RuTeCl (P1) by optB88-vdW => density of states within about 0.4 eV of the Fermi level 0.495 states/eV per atom
trigonal Ge4Sn2STe5 (P3m1) by r2SCAN meta-GGA => electron effective mass 0.23 m_e
monoclinic Ge2H2Cl4 (P2_1/c) by r2SCAN+rVV10 => calculated band gap 4.5 eV
rhombohedral Ga4NAs2P (R3m), at p = 2.5 GPa by mBEEF => density of states within about 0.2 eV of the Fermi level 0.050 states/eV per atom
cubic ordered Ba0.5Sr0.5ZrO3 (Fm-3m) by PET-OMAD-S (machine-learned potential) => volume 14 Å³/atom
rhombohedral CClN (R3m) by PET-MAD-S 1.6+D3(BJ) (machine-learned potential) => volume 20 Å³/atom [observed: CClN (Pmmn): volume 21.63 Å³/atom (diffraction)]
rhombohedral Cu4GeTe5 (R-3m), cell parameters taken from Sn4GeTe5 by optB88-vdW (remark: doubtful) => density of states within about 0.2 eV of the Fermi level 0.744 states/eV per atom
hexagonal MoSe3 (P6_322) by HSE06 hybrid DFT (remark: doubtful: the cell's symmetry or starting geometry may have kept it from a lower structure) => calculated band gap 0.0 eV